Relaxed structures from a DFT study of Rh on As's site in As2Te3 (C2/m)

They can include metastable forms and reference structures, such as a clean host or a free molecule. Learned potentials proposed many of the starting structures, and made any amorphous part.

A periodic cell (As19RhTe30), relaxed in r2SCAN+rVV10 with forces of up to 0.16 eV/Å left:
50
Lattice="-0.8559 0 9.9521 7.3066 -10.0542 0.0239 7.3066 10.0542 0.0239" pbc="T T T"
Te 5.382 -6.033 0.35
Te 5.411 -1.999 0.277
Te 5.415 2.006 0.274
Te 5.384 6.043 0.346
Te 12.648 0.003 0.36
As 10.097 -4.036 1.418
As 10.101 0.002 1.391
As 10.093 4.04 1.419
As 2.91 -1.948 1.501
As 2.913 1.952 1.498
Te 7.481 0 2.69
Te 7.544 -4.101 2.768
Te 7.536 4.108 2.76
Te 7.758 -8.262 3.198
Te 7.751 8.271 3.197
Te 3.75 -4.055 3.329
Te 10.917 -1.983 3.331
Te 10.909 1.99 3.333
Te 3.759 4.056 3.328
Te 3.746 0.001 3.367
As 8.477 -2.019 4.213
As 8.466 2.021 4.206
As 8.641 -5.996 4.368
As 8.629 6 4.364
Rh 1.641 0.002 4.763
As 5.241 -1.985 5.64
As 5.233 1.993 5.639
As 5.213 -6.029 5.709
As 5.207 6.036 5.705
As 12.53 0.004 5.757
Te 2.657 -1.923 6.383
Te 2.652 1.929 6.386
Te 10.039 -3.979 6.561
Te 10.066 0.006 6.604
Te 10.045 3.984 6.561
Te 6.219 -3.968 7.132
Te 6.271 0.004 7.127
Te 6.216 3.974 7.128
Te 6.27 -8.039 7.199
Te 6.264 8.047 7.197
As 3.534 -4.085 8.644
As 10.823 -1.975 8.565
As 3.554 0.002 8.569
As 10.826 1.983 8.567
As 3.539 4.087 8.648
Te 8.297 -2.025 9.575
Te 8.299 2.03 9.571
Te 8.334 -6.035 9.667
Te 1.065 -0.001 9.654
Te 8.33 6.038 9.664

A periodic cell (As19RhTe30, charge -2), relaxed in r2SCAN+rVV10:
50
Lattice="-0.8559 0 9.9521 7.3066 -10.0542 0.0239 7.3066 10.0542 0.0239" pbc="T T T"
Te 5.309 -1.967 0.309
Te 12.712 0.002 0.342
Te 5.307 1.971 0.311
Te 5.392 -5.997 0.353
Te 5.388 6.006 0.354
As 10.078 -4 1.375
As 10.131 0.003 1.398
As 10.081 4.008 1.372
As 2.776 -1.946 1.466
As 2.775 1.947 1.469
Te 7.518 -4.028 2.797
Te 7.56 0.002 2.774
Te 7.518 4.032 2.789
Te 3.784 0 3.137
Te 7.694 -8.273 3.209
Te 7.694 8.276 3.206
Te 3.693 -4.021 3.302
Te 11.027 -1.994 3.295
Te 11.025 2.003 3.294
Te 3.696 4.021 3.303
As 8.591 -2.017 4.235
As 8.588 2.024 4.229
As 8.581 -5.996 4.326
As 8.577 5.998 4.324
Rh 1.701 0.001 4.709
As 5.261 -1.984 5.669
As 5.248 1.998 5.668
As 5.308 -6.032 5.757
As 5.301 6.037 5.754
As 12.726 0.003 5.862
Te 2.645 -1.887 6.342
Te 2.635 1.89 6.347
Te 10.123 -3.984 6.527
Te 10.13 3.988 6.528
Te 10.21 0.005 6.569
Te 6.257 -3.925 7.161
Te 6.251 0.009 7.158
Te 6.254 3.935 7.159
Te 6.344 -7.996 7.312
Te 6.342 8.001 7.308
As 10.896 -1.973 8.564
As 3.469 0.002 8.552
As 10.897 1.98 8.564
As 3.535 -4.06 8.651
As 3.532 4.064 8.659
Te 8.29 -5.982 9.587
Te 8.328 -1.994 9.57
Te 0.944 0.001 9.603
Te 8.329 1.998 9.565
Te 8.29 5.984 9.581

A periodic cell (As19RhTe30, charge -2, atomic moments summing to 1.2 μB), relaxed in r2SCAN+rVV10 with forces of up to 0.10 eV/Å left:
50
Lattice="-0.8559 0 9.9521 7.3066 -10.0542 0.0239 7.3066 10.0542 0.0239" pbc="T T T"
Te 5.319 -2.015 0.315
Te 5.318 2.022 0.315
Te 5.371 -6.019 0.358
Te 12.674 0.002 0.352
Te 5.369 6.029 0.359
As 10.082 -4.014 1.391
As 10.104 0.003 1.38
As 10.086 4.021 1.392
As 2.811 -1.937 1.512
As 2.81 1.937 1.513
Te 7.491 0.004 2.69
Te 7.486 -4.068 2.76
Te 7.484 4.072 2.757
Te 7.663 -8.296 3.212
Te 3.754 0.001 3.237
Te 7.662 8.3 3.212
Te 3.656 -4.043 3.328
Te 10.938 -1.983 3.308
Te 10.937 1.991 3.308
Te 3.66 4.042 3.327
As 8.488 -2.018 4.182
As 8.487 2.026 4.18
As 8.535 -5.992 4.327
As 8.53 5.996 4.325
Rh 1.654 0.001 4.768
As 5.272 -1.966 5.682
As 5.262 1.978 5.676
As 5.329 -6.018 5.786
As 5.318 6.022 5.782
As 12.814 0.002 5.857
Te 2.658 -1.904 6.381
Te 2.651 1.908 6.384
Te 10.115 -3.966 6.512
Te 10.265 0.004 6.536
Te 10.124 3.972 6.512
Te 6.249 -3.913 7.159
Te 6.273 0.012 7.154
Te 6.246 3.921 7.154
Te 6.345 -7.997 7.312
Te 6.344 7.997 7.307
As 10.865 -1.965 8.537
As 10.864 1.97 8.534
As 3.49 0.004 8.578
As 3.517 -4.066 8.651
As 3.514 4.07 8.655
Te 8.312 -1.993 9.546
Te 8.313 1.999 9.544
Te 8.293 -5.988 9.613
Te 0.989 0 9.627
Te 8.293 5.99 9.61

A periodic cell (As19RhTe30, charge -1, atomic moments summing to 0.6 μB), relaxed in r2SCAN+rVV10:
50
Lattice="-0.8559 0 9.9521 7.3066 -10.0542 0.0239 7.3066 10.0542 0.0239" pbc="T T T"
Te 5.391 -6.01 0.34
Te 5.353 -1.99 0.289
Te 12.701 0.002 0.332
Te 5.354 1.997 0.288
Te 5.39 6.02 0.338
As 10.099 -4.02 1.392
As 10.136 0.002 1.397
As 10.098 4.026 1.393
As 2.851 -1.938 1.505
As 2.852 1.941 1.507
Te 7.561 0.002 2.741
Te 7.549 -4.053 2.785
Te 7.546 4.058 2.782
Te 7.72 -8.251 3.203
Te 3.786 0.001 3.239
Te 7.718 8.257 3.202
Te 3.742 -4.04 3.316
Te 11.021 -1.995 3.298
Te 11.017 2.003 3.3
Te 3.747 4.042 3.315
As 8.585 -2.019 4.227
As 8.58 2.022 4.224
As 8.624 -5.992 4.353
As 8.618 5.995 4.351
Rh 1.664 0.002 4.737
As 5.23 -1.996 5.638
As 5.221 2.005 5.637
As 5.249 -6.026 5.723
As 5.243 6.032 5.722
As 12.658 0.004 5.81
Te 2.636 -1.901 6.365
Te 2.629 1.905 6.369
Te 10.072 -3.977 6.538
Te 10.078 3.982 6.539
Te 10.164 0.005 6.567
Te 6.22 -3.943 7.138
Te 6.244 0.005 7.118
Te 6.218 3.948 7.135
Te 6.306 -8.007 7.269
Te 6.302 8.014 7.265
As 3.522 -4.062 8.647
As 10.869 -1.977 8.556
As 3.501 0.001 8.563
As 10.869 1.985 8.557
As 3.523 4.066 8.649
Te 8.312 -6.005 9.626
Te 8.326 -2 9.576
Te 1.006 0.001 9.636
Te 8.327 2.006 9.574
Te 8.309 6.008 9.621

A periodic cell (As19RhTe30), relaxed in r2SCAN+rVV10 with forces of up to 0.22 eV/Å left:
50
Lattice="-0.8559 0 9.9521 7.3066 -10.0542 0.0239 7.3066 10.0542 0.0239" pbc="T T T"
Te 5.352 -1.877 0.262
Te 5.349 1.875 0.258
Te 5.418 -6.021 0.376
Te 12.725 0 0.42
Te 5.42 6.022 0.374
As 10.193 -3.998 1.398
As 2.872 -2.004 1.434
As 2.875 2.005 1.436
As 10.189 3.999 1.398
As 10.223 0.002 1.46
Te 7.447 -4.039 2.715
Te 7.427 -0.001 2.699
Te 7.443 4.038 2.712
Te 7.488 -8.033 2.807
Te 7.486 8.035 2.804
Te 3.725 -4.029 3.418
Te 3.654 -0.003 3.417
Te 3.732 4.026 3.423
Te 10.922 -2.021 3.455
Te 10.917 2.021 3.458
As 8.413 -2.016 4.195
As 8.407 2.013 4.194
As 8.551 -6.06 4.294
As 1.168 -0.001 4.256
As 8.545 6.057 4.289
As 5.193 -2.123 5.579
As 5.191 2.121 5.573
As 5.287 -6.051 5.762
As 12.589 0 5.794
As 5.282 6.051 5.759
Te 10.119 -4.016 6.656
Te 2.796 -1.911 6.714
Te 10.141 0 6.665
Te 2.797 1.904 6.718
Te 10.123 4.016 6.656
Te 5.928 0.001 7.121
Te 6.274 -4.005 7.196
Te 6.27 4.004 7.191
Te 6.283 -8.048 7.267
Te 6.282 8.045 7.266
Rh 3.656 -0.006 8.436
As 3.605 -4.037 8.593
As 10.924 -2.002 8.595
As 10.924 2.002 8.595
As 3.604 4.037 8.593
Te 8.381 -6.039 9.642
Te 8.41 -2.003 9.648
Te 1.273 0.001 9.641
Te 8.406 1.997 9.645
Te 8.381 6.034 9.639

A periodic cell (As19RhTe30, charge -2), relaxed in r2SCAN+rVV10 with forces of up to 0.27 eV/Å left:
50
Lattice="-0.8559 0 9.9521 7.3066 -10.0542 0.0239 7.3066 10.0542 0.0239" pbc="T T T"
Te 5.388 1.903 0.104
Te 5.382 -1.894 0.171
Te 5.442 -6.001 0.346
Te 5.409 6.13 0.344
Te 12.751 0.018 0.35
As 10.173 -3.985 1.31
As 2.899 -2.017 1.346
As 2.963 2.015 1.45
As 10.298 0.138 1.643
As 10.287 3.835 1.553
Te 7.48 -0.001 2.794
Te 7.45 4.105 2.832
Te 7.689 -8.048 2.925
Te 7.521 -4.035 2.862
Te 7.636 8.091 3.01
Te 3.972 0.047 3.368
Te 11.011 2.049 3.418
Te 3.919 4.063 3.411
Te 3.884 -4.013 3.472
Te 11.023 -1.948 3.49
As 8.531 -2.029 4.291
As 8.794 -6.095 4.416
As 1.522 0.046 4.359
As 8.714 6.084 4.431
As 7.755 2.034 4.468
As 5.287 2.047 5.35
As 5.155 -2.15 5.475
As 5.052 6.065 5.641
As 5.049 -6.022 5.667
As 12.25 -0.022 5.688
Te 9.924 -3.99 6.637
Te 2.791 -1.89 6.625
Te 9.914 4.032 6.689
Te 9.852 0.057 6.768
Te 2.495 1.932 6.893
Te 6.171 4.046 7.03
Te 6.093 -8.068 7.106
Te 6.2 -4.054 7.093
Te 5.952 0.023 7.071
Te 6.119 8.101 7.114
Rh 3.666 -0.007 8.365
As 3.548 3.952 8.435
As 3.569 -4.103 8.592
As 10.909 1.979 8.576
As 10.876 -1.958 8.651
Te 1.34 0.023 9.636
Te 8.36 6.141 9.639
Te 8.394 -6.012 9.681
Te 8.356 -1.986 9.7
Te 8.389 2.032 9.756

A periodic cell (As39RhTe60), relaxed in r2SCAN+rVV10:
100
Lattice="-14.6132 0 -0.0479 -6.4507 10.0542 -9.9761 -6.4507 -10.0542 -9.9761" pbc="T T T"
Te -14.845 0 -19.646
As -17.372 0 -18.581
Te -12.677 -2.005 -17.088
Te -19.999 0 -17.093
Te -12.681 2.006 -17.094
Te -23.757 0.002 -16.666
Te -16.457 -2.014 -16.633
Te -16.457 2.014 -16.632
As -11.632 -4.042 -15.61
As -18.9 -2.029 -15.616
As -11.57 0.002 -15.563
As -18.9 2.032 -15.617
As -11.639 4.045 -15.62
As -22.4 -2.074 -14.545
As -22.395 2.074 -14.539
As -15.136 -4.032 -14.417
As -15.142 -0.001 -14.392
As -15.14 4.03 -14.419
Te -10.27 -6.022 -13.36
Te -17.566 -4.018 -13.37
Te -17.569 4.019 -13.372
Te -10.268 6.02 -13.355
Te -10.14 -1.889 -13.279
Te -17.581 0 -13.345
Te -10.139 1.893 -13.277
Te -21.335 -4.026 -12.954
Te -14.04 -6.029 -12.897
Te -14.047 -2 -12.889
Te -21.58 0.002 -12.873
Te -14.048 1.999 -12.89
Te -21.332 4.027 -12.949
Te -14.043 6.027 -12.899
Rh -9.314 0.002 -11.567
As -9.351 -8.025 -11.412
As -16.645 -6.032 -11.435
As -9.316 -4.015 -11.408
As -16.627 -2.011 -11.443
As -16.627 2.008 -11.444
As -9.317 4.017 -11.407
As -16.646 6.03 -11.434
As -9.351 8.019 -11.409
Te -19.183 -6.022 -10.358
Te -11.715 0 -10.383
Te -19.183 6.021 -10.353
Te -11.881 -8.026 -10.323
Te -11.863 -3.999 -10.344
Te -19.186 -2.001 -10.343
Te -19.186 2.003 -10.341
Te -11.862 3.999 -10.344
Te -11.881 8.024 -10.322
Te -8.456 -1.867 -9.825
Te -8.454 1.868 -9.823
Te -15.682 -8.041 -9.693
Te -8.358 -6.009 -9.666
Te -15.671 -4.02 -9.7
Te -15.657 0 -9.7
Te -15.671 4.019 -9.701
Te -8.358 6.01 -9.662
Te -15.682 8.04 -9.692
As -18.223 -8.044 -8.624
As -10.896 -6.013 -8.595
As -18.211 -3.989 -8.649
As -10.917 -1.988 -8.608
As -18.183 -0.001 -8.603
As -10.917 1.99 -8.608
As -18.211 3.988 -8.648
As -10.898 6.014 -8.59
As -18.223 8.047 -8.622
Te -13.517 -6.01 -7.152
Te -6.23 -3.992 -7.151
Te -13.533 -2.002 -7.136
Te -6.214 0.003 -7.108
Te -13.532 2.005 -7.131
Te -6.226 3.997 -7.138
Te -13.516 6.01 -7.147
Te -17.297 -2.012 -6.669
Te -9.985 0 -6.652
Te -17.292 2.01 -6.667
Te -17.331 -6.041 -6.632
Te -9.96 -4.02 -6.648
Te -9.959 4.02 -6.648
Te -17.327 6.044 -6.627
As -12.419 -4.002 -5.643
As -5.132 -2.009 -5.606
As -12.435 0 -5.634
As -5.123 2.012 -5.597
As -12.416 4.002 -5.638
As -15.984 4.004 -4.451
As -15.981 -4.006 -4.447
As -8.676 -2.011 -4.424
As -15.976 -0.001 -4.433
As -8.674 2.008 -4.423
Te -11.114 -2.011 -3.391
Te -3.808 -0.001 -3.361
Te -11.114 2.01 -3.392
Te -14.898 -2.011 -2.923
Te -7.59 -0.001 -2.903
Te -14.899 2.008 -2.926
As -10.188 -0.003 -1.454
Te -12.737 -0.001 -0.373

A periodic cell (As19RhTe30), relaxed in r2SCAN+rVV10:
50
Lattice="-0.8559 0 9.9521 7.3066 -10.0542 0.0239 7.3066 10.0542 0.0239" pbc="T T T"
Te 5.297 -1.905 0.193
Te 5.303 1.869 0.19
Te 5.391 -6.063 0.373
Te 5.398 6.025 0.362
Te 12.716 -0.016 0.453
As 10.164 -3.947 1.377
As 2.833 -2.058 1.412
As 10.18 -0.011 1.39
As 2.837 2.012 1.404
As 10.152 3.922 1.375
Te 7.29 -0.018 2.473
Te 7.366 -4.053 2.599
Te 7.35 4.014 2.592
Te 7.462 -8.052 2.801
Te 7.449 8.021 2.8
Te 3.658 -4.101 3.361
Te 10.764 -2.006 3.444
Te 3.664 -0.027 3.367
Te 10.76 1.974 3.446
Te 3.677 4.053 3.375
As 8.223 -1.985 4.054
As 8.218 1.951 4.052
As 8.497 -6.049 4.239
As 1.191 -0.018 4.235
As 8.478 6.007 4.224
As 5.155 -2.129 5.531
As 5.135 2.087 5.511
As 5.492 -6.097 5.847
As 5.458 6.057 5.827
As 12.903 -0.015 5.915
Te 10.385 -0.015 6.536
Te 10.243 -3.983 6.569
Te 10.272 3.948 6.562
Te 2.762 -1.948 6.671
Te 2.749 1.904 6.664
Te 5.839 -0.022 7.098
Te 6.324 -3.957 7.199
Te 6.307 3.918 7.169
Te 6.45 7.997 7.428
Te 6.459 -8.047 7.457
Rh 3.56 -0.016 8.397
As 3.591 -4.108 8.533
As 3.584 4.069 8.536
As 10.966 -2.005 8.552
As 10.968 1.969 8.563
Te 8.426 -1.994 9.521
Te 8.423 1.952 9.51
Te 8.366 -6.013 9.602
Te 1.186 -0.021 9.628
Te 8.37 5.973 9.587

A periodic cell (As39RhTe60), relaxed in r2SCAN+rVV10:
100
Lattice="-14.6132 0 -0.0479 -6.4507 10.0542 -9.9761 -6.4507 -10.0542 -9.9761" pbc="T T T"
Te -14.837 0.01 -19.651
As -17.359 0.012 -18.583
Te -12.661 -1.999 -17.109
Te -19.986 0.011 -17.101
Te -12.666 2.008 -17.107
Te -23.755 0.004 -16.682
Te -16.441 -2.01 -16.645
Te -16.439 2.006 -16.648
As -11.619 -4.024 -15.628
As -18.883 -2.011 -15.632
As -11.559 0.008 -15.575
As -18.879 2.031 -15.623
As -11.634 4.046 -15.633
As -22.39 -2.076 -14.546
As -22.385 2.064 -14.541
As -15.102 -4.036 -14.39
As -15.095 4.012 -14.389
As -15.084 -0.012 -14.339
Te -10.265 -6.026 -13.361
Te -17.53 -4.001 -13.352
Te -17.526 4.007 -13.361
Te -10.254 6.029 -13.351
Te -10.126 -1.882 -13.295
Te -17.533 0.002 -13.326
Te -10.137 1.896 -13.295
Te -21.34 -4.033 -12.951
Te -21.333 4.022 -12.953
Te -14.026 -6.038 -12.887
Te -21.582 0.005 -12.873
Te -14.006 1.996 -12.852
Te -14.024 6.019 -12.887
Te -14 -2.013 -12.85
Rh -9.314 0.007 -11.568
As -9.351 -8.036 -11.419
As -16.626 -6.039 -11.433
As -9.312 -4.025 -11.404
As -16.599 -2.016 -11.422
As -16.603 1.996 -11.427
As -9.318 4.018 -11.402
As -16.628 6.012 -11.431
As -9.347 8.01 -11.412
Te -19.169 -6.023 -10.371
Te -19.164 -2.005 -10.357
Te -11.704 -0.002 -10.367
Te -19.167 6.024 -10.365
Te -11.876 -8.03 -10.32
Te -11.858 -3.998 -10.33
Te -19.167 2.01 -10.348
Te -11.854 3.999 -10.333
Te -11.873 8.021 -10.322
Te -8.442 -1.857 -9.832
Te -8.451 1.867 -9.829
Te -15.668 -8.044 -9.695
Te -8.351 -6.007 -9.677
Te -15.658 -4.027 -9.681
Te -15.642 0.001 -9.67
Te -15.656 4.023 -9.684
Te -8.344 6.013 -9.677
Te -15.668 8.039 -9.695
As -18.217 -8.034 -8.636
As -10.881 -6.013 -8.592
As -18.203 -3.981 -8.649
As -10.906 -1.988 -8.601
As -18.18 0.004 -8.606
As -10.907 2.004 -8.604
As -18.203 4 -8.649
As -10.879 6.035 -8.584
As -18.212 8.058 -8.629
Te -6.233 -3.987 -7.179
Te -6.214 4.006 -7.155
Te -13.494 -6.016 -7.145
Te -13.505 -1.997 -7.127
Te -6.218 0.016 -7.143
Te -13.504 2.017 -7.116
Te -13.484 6.023 -7.146
Te -17.312 -2.009 -6.682
Te -17.299 2.011 -6.686
Te -17.333 -6.042 -6.642
Te -9.95 -4.029 -6.648
Te -9.968 -0.001 -6.649
Te -9.941 4.021 -6.647
Te -17.318 6.049 -6.636
As -12.402 -4.002 -5.645
As -5.149 -1.993 -5.644
As -12.409 0.009 -5.628
As -5.128 2.018 -5.622
As -12.387 4.014 -5.634
As -15.969 -4.017 -4.442
As -8.659 -2.026 -4.42
As -15.972 -0.013 -4.422
As -8.659 1.995 -4.418
As -15.979 3.996 -4.438
Te -11.094 -2.021 -3.392
Te -3.807 0 -3.362
Te -11.091 2.014 -3.389
Te -14.893 -2.016 -2.922
Te -7.58 -0.015 -2.906
Te -14.898 1.999 -2.918
As -10.165 -0.018 -1.455
Te -12.72 -0.003 -0.385

A periodic cell (As19RhTe30), relaxed in HSE06:
50
Lattice="-0.8559 0 9.9521 7.3066 -10.0542 0.0239 7.3066 10.0542 0.0239" pbc="T T T"
Te 5.321 -1.877 0.215
Te 5.322 1.877 0.215
Te 5.402 -6.016 0.364
Te 12.712 0 0.415
Te 5.403 6.014 0.361
As 10.211 -3.983 1.398
As 2.892 -1.996 1.43
As 2.895 1.996 1.431
As 10.208 3.986 1.398
As 10.245 0.003 1.461
Te 7.469 -4.043 2.718
Te 7.45 -0.001 2.686
Te 7.464 4.041 2.716
Te 7.529 -8.035 2.827
Te 7.526 8.035 2.824
Te 3.729 -4.049 3.434
Te 3.692 -0.004 3.416
Te 3.735 4.043 3.44
Te 10.911 -2.01 3.453
Te 10.909 2.009 3.452
As 8.418 -2.014 4.171
As 8.415 2.012 4.17
As 8.57 -6.049 4.282
As 1.228 -0.002 4.25
As 8.565 6.045 4.276
As 5.151 -2.109 5.574
As 5.148 2.107 5.569
As 5.249 -6.045 5.775
As 12.606 0 5.827
As 5.244 6.045 5.772
Te 10.102 -3.998 6.67
Te 2.788 -1.908 6.714
Te 10.168 0 6.683
Te 2.784 1.904 6.713
Te 10.106 3.997 6.669
Te 5.869 -0.001 7.132
Te 6.242 -3.995 7.17
Te 6.239 3.994 7.163
Te 6.27 -8.035 7.274
Te 6.269 8.034 7.272
Rh 3.603 0 8.428
As 3.6 -4.042 8.585
As 10.923 -2.004 8.595
As 10.923 2.005 8.595
As 3.599 4.041 8.584
Te 8.413 -6.042 9.669
Te 8.436 -2.004 9.663
Te 1.26 0 9.67
Te 8.434 1.998 9.66
Te 8.412 6.038 9.666

A periodic cell (As19RhTe30), relaxed in DD-RSH-CAM with forces of up to 0.12 eV/Å left:
50
Lattice="-0.8559 0 9.9521 7.3066 -10.0542 0.0239 7.3066 10.0542 0.0239" pbc="T T T"
Te 5.34 -1.875 0.226
Te 5.343 1.875 0.227
Te 5.418 -6.019 0.366
Te 12.729 -0.001 0.424
Te 5.42 6.019 0.362
As 10.202 -3.989 1.392
As 2.887 -2.006 1.431
As 2.891 2.006 1.432
As 10.199 3.989 1.393
As 10.234 0.003 1.461
Te 7.466 -4.042 2.709
Te 7.441 -0.002 2.679
Te 7.461 4.04 2.706
Te 7.534 -8.036 2.825
Te 7.531 8.036 2.822
Te 3.744 -4.046 3.433
Te 3.699 -0.004 3.419
Te 3.751 4.042 3.44
Te 10.915 -2.016 3.462
Te 10.913 2.016 3.463
As 8.409 -2.015 4.186
As 8.406 2.012 4.184
As 8.574 -6.051 4.299
As 1.224 -0.002 4.272
As 8.568 6.047 4.294
As 5.149 -2.109 5.557
As 5.146 2.107 5.552
As 5.253 -6.04 5.755
As 12.61 0 5.811
As 5.248 6.041 5.753
Te 10.098 -4.004 6.671
Te 2.775 -1.909 6.712
Te 10.166 0 6.669
Te 2.771 1.906 6.71
Te 10.104 4.004 6.672
Te 5.863 -0.001 7.119
Te 6.239 -3.996 7.178
Te 6.235 3.994 7.17
Te 6.269 -8.027 7.276
Te 6.269 8.026 7.274
Rh 3.603 0 8.436
As 3.608 -4.038 8.586
As 10.936 -1.995 8.597
As 10.935 1.996 8.598
As 3.606 4.037 8.586
Te 8.392 -6.042 9.658
Te 8.424 -2.002 9.661
Te 1.248 0 9.673
Te 8.421 1.996 9.657
Te 8.393 6.038 9.657
